DFT results

* niobium germanide (NbGe₅) (#2): r²SCAN formation energy -0.1 eV/atom
* GaMnZnCuO₄ (#82): r2SCAN+U (remark: the magnetic order is undecided) largest atomic moment 4.06 μB, magnetisation 0.60 T, size of the spin polarisation at Fermi level 100 %, lead of parallel spins over the best other order 1 meV per magnetic atom
* intermetallic YCu₂ (#74): MS2 formation energy -0.2 eV/atom
* Zr₃Sc₂O₄N₂I₄ (#164): r2SCAN+rVV10 formation energy -2.5 eV/atom
* BaSr7Ti4Tc4O24 (P4/mmm): r²SCAN shear modulus 110 GPa, Young's modulus 277 GPa
* AuSbP₅ (#11), spin-unpolarized: r2SCAN+rVV10 formation energy 0.0 eV/atom
* barium copper niobium oxide (BaCu₃NbO₅) (#1), spin-unpolarized: r²SCAN density 5.83 g/cm³, cohesive energy 5.39 eV/atom
* cobalt gallium tantalum sulfide (CoGaTaS₅) (#2): r2SCAN+rVV10 calculated band gap 0.3 eV
* copper cadmium oxide (Cu₂Cd₃O₅) (#15), start: r²SCAN+U: spin-polarised G0W0 from r2SCAN+U margin from the conduction edge up to the lowest empty d level by G0W0 from r2SCAN+U 1.81 eV
* CuScS2 (P3m1): r²SCAN volume 18 Å³/atom; vs observed: volume = 18.40 Å³/atom (diffraction)
* calcium yttrium hydride (CaY₃H₈) (#221): r²SCAN calculated band gap 0.0 eV
* RuCoLaBaO₆ (#4): r2SCAN+U net magnetic moment 0.0 μB/atom
* L12 FeNi3 (Pm-3m), (111) surface: r²SCAN surface energy 2.3 J/m2
* yttrium titanium tin oxide (Y₂TiSnO₆) (#46): r2SCAN+rVV10 net magnetic moment 0.0 μB/atom
* Ba₂V₃PF₂₄ (#148), start: r²SCAN: GW (G0W0 from r2SCAN) calculated band gap 8.1 eV
* magnesium beryllium nitride (MgBe₂N₂) (#164): GGA-PBEsol shear modulus 173 GPa, Young's modulus 399 GPa
* nickel tungsten oxide (Ni₂WO₆) (#13): r2SCAN+U (remark: the magnetic order is undecided) net magnetic moment 0.1 μB/atom
* ZnMgKSbTe (#62), light: 638, lifetime: 1, gap: HSE06, bands: semilocal, shift: 0.62: a photovoltaic cell's simulation (drift-diffusion from r2SCAN and HSE06, with an input set by hand) (remark: with an input set by hand) cell efficiency under the laser at 638 nm 3.0 %, open-circuit voltage under the laser at 638 nm 1.07 V, short-circuit current per watt under the laser at 638 nm 61 mA/W, fill factor under the laser at 638 nm 46 %
* Bi₂O₃ (bismuth oxide) (#63): r²SCAN net magnetic moment 0.0 μB/atom
* intermetallic Ti₂VGa(101̄1) (#187): r²SCAN surface energy 2.1 J/m2
* PtC (platinum carbide) (#149): r2SCAN+rVV10 (remark: the magnetic order is undecided) largest atomic moment 0.40 μB, magnetisation 0.15 T, size of the spin polarisation at Fermi level 20 %, lead of parallel spins over the best other order 2 meV per magnetic atom
* intermetallic FePd₆Pt (#225): r²SCAN largest atomic moment 3.63 μB, magnetisation 0.59 T, size of the spin polarisation at Fermi level 67 %, lead of parallel spins over the best other order 49 meV per magnetic atom
* platinum iridium bromide (PtIrBr₇) (#2): r2SCAN+rVV10 formation energy -0.3 eV/atom
* AgPbSn2Bi2 (P4bm), no spin: r2SCAN+rVV10 formation energy 0.1 eV/atom
* zirconium niobium oxide (ZrNb₂O₅) (#148): r2SCAN+rVV10 (remark: the magnetic order is undecided) net magnetic moment 0.0 μB/atom
* indium molybdenum nitride (InMo₂N₃) (#187): r²SCAN volume 12 Å³/atom
* chromium hafnium nitride (CrHf₃N₅) (#2): r²SCAN density 9.95 g/cm³, energy above competing phases 48 meV/atom, cohesive energy 6.77 eV/atom
* Ti4CoIr (I41/amd): r²SCAN formation energy -0.5 eV/atom
* hafnium iron hydride (Hf₃Fe₆H₈) (#88), (0 0 1) slab: r²SCAN surface energy 1.3 J/m2
* CuI (copper(I) iodide) (#164): r2SCAN+rVV10 volume 26 Å³/atom; vs observed: CuI (F-43m): volume = 27.74 Å³/atom (diffraction)
* sodium copper cobalt fluoride (Na₂CuCoF₇) (#15): HSE06 mean altermagnetic splitting in HSE06 0.073 eV
* scandium titanium nitride (Sc₃Ti₅N₈) (#166): r2SCAN+DMFT at 600 K with a fixed double counting, paramagnetic paramagnet's gap by DMFT 0.0 eV, mass enhancement by DMFT 1.16, electronic heat capacity coefficient γ by DMFT, per formula unit 12.0 mJ/(mol K²), largest instantaneous local moment along one axis by DMFT 1.43 μB, paramagnet's largest lasting local moment along one axis by DMFT 0.10 μB